First-principles data

## hexagonal LiO in P63/mmc
GW (G0W0 from PBE) results
calculated band gap: 5.31 eV
measured: optical gap = 3.0 eV (powder, 295 K, UV/Vis diffuse reflectance)